DFT results

DFT (PBE) run on Bi1 Sb5 Te9, freestanding sheet finished: VBM depth below vacuum = 5.1 eV
DFT (PBE) run on Al2 As1 In1 Sb2 (P3m1, trigonal), on the lattice of GaAl2AsSb2 finished: incompressibility = 64 GPa
r2SCAN+D3(BJ)-ATM run on ordered Sc₀.₈Al₀.₂N (C2/m, monoclinic) (remark: without LO-TO splitting) finished: ω_max(Γ) = 677 cm⁻¹
HSE06 hybrid DFT run on Al2 In1 P3 (P3m1, trigonal) finished: calculated Eg = 2.0 eV
r2SCAN meta-GGA run on Hf6 O1 (P3̄1c, trigonal), +1% biaxial strain in the (0001) plane finished: cell volume per atom = 20 Å3/atom
MACE-MPA-0 (machine-learned potential) run on Hf3TiO8 (P2/m) finished: cell volume per atom = 12 Å3/atom
PET-OMat-S+D3(BJ) (machine-learned potential) run on ordered GaSe₀.₅S₀.₅ (P6̄m2, hexagonal) finished: cell volume per atom = 23 Å3/atom
MACE-MPA-0 (machine-learned potential) run on Al1 Cu2 O4 Sc1 (P2/m, monoclinic) finished: G_Hill = 58.20 GPa, polycrystalline Young's modulus (Hill) = 154.3 GPa, VRH Poisson's ratio = 0.326, longitudinal sound speed in the polycrystalline material = 6.947 km/s, transverse wave speed cT in a polycrystalline solid = 3.532 km/s, θD^el = 519.1 K
DFT (PBE) run on tetragonal PbTiO₃ (P4mm, tetragonal) finished: formation energy per atom = -2.3 eV per atom [experiment: formation enthalpy = -1198.7 kJ/mol (macedonite, 298.15 K)]
MACE-MPA-0 (machine-learned potential) run on Bi1 Cu1 O4 Sm1 (I4mm, tetragonal) finished: lowest zone-centre optic mode frequency (negative when imaginary) = 80.43 cm⁻¹
r2SCAN meta-GGA run on Ba2TiZrO6 (P4/mmm) finished: calculated Eg = 2.2 eV [experiment: Ba2TiZrO6 (alloy, Pm-3m): band gap = 3.3 eV (diffuse reflectance)]
DFT (PBEsol) run on ordered Al₀.₅In₀.₅N (P4/mmm, tetragonal) finished: G_Hill = 135.8 GPa, polycrystalline Young's modulus (Hill) = 334.1 GPa, elastic tensor component C11 = 414.1 GPa, elastic tensor component C12 = 61.90 GPa, elastic tensor component C13 = 141.6 GPa
DFT (PBEsol) run on Cu2 La1 (P6/mmm, hexagonal) (remark: without LO-TO splitting) finished: ω_max(Γ) = 194 cm⁻¹
DFT (PBE) run on zinc blende ZnS, +1.6% uniaxial strain along [001] finished: ρ = 3.992 g/cm³, mean distance to the closest neighbouring atom = 2.361 Å, smallest first-neighbour distance of sulfur = 2.361 Å, maximum first-shell bond length around sulfur = 2.361 Å, average transverse strain = -0.580 % [experiment: unstrained ZnS (sphalerite, F-43m): density = 4 g/cm³ (natural, 1.18 wt% Fe)]
DFT (PBEsol) run on O4 Sn1 Ta1 (Cmmm, orthorhombic), at 3 GPa finished: cell volume per atom = 12 Å3/atom
DFT (PBE) run on Ge1 Hf1 O4 (P4̄m2, tetragonal) finished: ρ = 7.987 g/cm³, mean distance to the closest neighbouring atom = 1.958 Å, unit-cell parameter a = 3.460 Å, unit cell dimension c = 5.473 Å, ⟨dNN⟩ (Ge site, 4-fold coordination) = 1.931 Å
rigid-ion Morse (force field) run on Ge1 O6 Si2 (C2, monoclinic), +2% uniaxial strain along [001] finished: elastic strain energy = 1.267 meV atom⁻¹, longitudinal stress in uniaxial tension (+) or compression (−) = 1.457 GPa
DFT (PBEsol) run on ordered PbSe₀.₅Te₀.₅ (P4/mmm, tetragonal) finished: cell volume per atom = 31 Å3/atom
DFT (PBEsol) run on Br1 N1 Sn1, freestanding sheet finished: VBM depth below vacuum = 6.3 eV
GLLB-SC run on Al1 Ga2 N4 Sc1 (P4̄2m, tetragonal) finished: direction-averaged hole mass mh (harmonic mean) = 1.827 m_0
GFN1-xTB (tight binding) run on rock-salt VC (Fm-3m), at 5 GPa finished: cell volume per atom = 9 Å3/atom [experiment: VC (Fm-3m) at ambient pressure: volume = 9.14 Å³/atom (diffraction)]
HSEsol+SOC run on ordered Sc₀.₅Al₀.₅N (R3̄m, rhombohedral) finished: calculated direct gap Eg,dir = 3.854 eV
rev-vdW-DF2 run on Mn1 Ni2 S6 Sn1 (Cm, monoclinic), +3% biaxial strain in the (001) plane finished: cell volume per atom = 18 Å3/atom
DFT (PBE) run on TmNi6Te6Se2 (R-3) finished: formation energy per atom = -0.5 eV per atom
DFT (PBE) run on Al2 Ga1 In2 Sb5 (C2, monoclinic) finished: cell volume per atom = 33 Å3/atom
DFT (PBE) run on Ag4 Li8 Mn1 (Fmm2, orthorhombic) finished: formation energy per atom = -0.1 eV per atom
PBE0 run on O6 Pb2 Ta1 Y1 (Amm2, orthorhombic) finished: calculated direct gap Eg,dir = 4.894 eV
DFT (PBEsol) run on Mo1 Si6 W2 (C222, orthorhombic), +2% biaxial strain in the (001) plane finished: unit-cell parameter a = 4.671 Å, cell length b = 8.100 Å, unit cell dimension c = 6.517 Å, ρ = 8.515 g/cm³, mean distance to the closest neighbouring atom = 2.548 Å, smallest first-neighbour distance of tungsten = 2.565 Å
MACE-MPA-0 (machine-learned potential) run on Cu1 Ti1 (P6̄m2, hexagonal) (remark: without LO-TO splitting) finished: ω_max(Γ) = 226 cm⁻¹
PET-OMat-S+D3(BJ) (machine-learned potential) run on Ge1 Pt1 Zr1 (F4̄3m, cubic) (remark: without LO-TO splitting) finished: ω_max(Γ) = 212 cm⁻¹
DFT (PBEsol) run on Heusler LiAg₂In (Fm3̄m, cubic) finished: elastic tensor component C44 = 45.31 GPa, direction-averaged Drude plasma frequency = 8.224 eV, bulk resistivity × MFP, directional mean = 9.412 10⁻¹⁶ Ω m², VRH Poisson's ratio = 0.375
Stillinger-Weber (force field) run on S2 Se3 Te1 Zn6 (P3m1, trigonal), +1.5% shear strain between [0001] and [1-100] finished: elastic strain energy = 0.484 meV atom⁻¹, tangential stress = 0.436 GPa